{"compound": "CdS", "space_group": "R3m", "method": "r2SCAN+rVV10", "G [GPa]": 16.0, "Young's modulus E [GPa]": 44.2, "Poisson ratio": 0.38, "ρ_calc [g/cm^3]": 4.79, "bulk modulus of elasticity [GPa]": 63.0, "A^U": 0.35, "measured": "CdS (P63mc): Young's modulus = 45 GPa, Poisson's ratio = 0.364 (isotropic average of measured elastic constants), bulk modulus = 61.5 GPa; CdS (hexagonal, P63mc): shear modulus = 15 GPa (293 K, polycrystal average from single-crystal data); CdS (wurtzite, zincblende): density = 4.82 g/cm³ (300 K)"}
{"compound": "LaScIr4", "space_group": "F-43m", "method": "r²SCAN", "Ir 5d orbital occupancy per atom": 7.9, "Ir 5d-band center vs. EF (occupied states) [eV]": -2.92}
{"compound": "NpBrCl2", "space_group": "Cc", "method": "r2SCAN+U", "Br-site Vzz [×10²¹ V/m²]": -9.23, "η of the EFG at Br": 0.21, "Br quadrupolar coupling magnitude [MHz]": 68.9, "frequency of the uppermost Br NQR line [MHz]": 34.7}
{"compound": "La5Sn3Br", "space_group": "P63/mcm", "method": "r²SCAN", "cell volume per atom [Å³/atom]": 31.9, "measured": "volume = 30.97 Å³/atom (diffraction)"}
{"compound": "Ba2IrAuC", "space_group": "P4/mmm", "method": "r²SCAN", "DOS(EF) (with SOC) [per eV per atom]": 0.44}
{"compound": "FeCoPd4", "space_group": "C2/m", "method": "r²SCAN", "bare plasma frequency ωpl [eV]": 5.65, "RMS Fermi velocity [×10⁵ m/s]": 6.04, "λ × ρ0 [×10⁻¹⁶ Ω m²]": 11.2, "lowest free-carrier plasma energy [eV]": 5.45, "maximum Drude plasma frequency [eV]": 5.87, "ρ × λ (best axis) [×10⁻¹⁶ Ω m²]": 10.6}
{"compound": "CoPd2", "space_group": "C2/m", "method": "r²SCAN", "compression modulus [GPa]": 176}
{"compound": "La2TeS2", "space_group": "P-3m1", "method": "r2SCAN+rVV10 shifted to the HSE06 gap", "refractive index for 589 nm light polarised normal to the c axis": 2.75, "nc(589 nm)": 2.72}
{"compound": "Tl2Y4Cu4S9", "space_group": "C2/m", "method": "r²SCAN", "E_f [eV/atom]": -1.46}
{"compound": "HfTa4Mn5", "space_group": "P4/mmm", "method": "r²SCAN", "Hf 5d orbital occupancy per atom": 3.2, "Hf 5d-band center vs. EF (occupied states) [eV]": -2.03, "Ta 5d orbital occupancy per atom": 4.0, "Ta 5d-band center vs. EF (occupied states) [eV]": -2.54, "Mn 3d orbital occupancy per atom": 6.0, "Mn 3d-band center vs. EF (occupied states) [eV]": -1.51}
{"compound": "Rh2AsO6", "space_group": "Pnnm", "method": "r²SCAN", "mean net atomic charge of Rh from Bader analysis [e]": 1.57, "mean net atomic charge of As from Bader analysis [e]": 2.78, "mean net atomic charge of O from Bader analysis [e]": -0.99}
{"compound": "MnNi8Al2", "space_group": "C2/m", "method": "r²SCAN", "net magnetization [T]": 0.65, "electron spin polarisation at εF [%]": -36}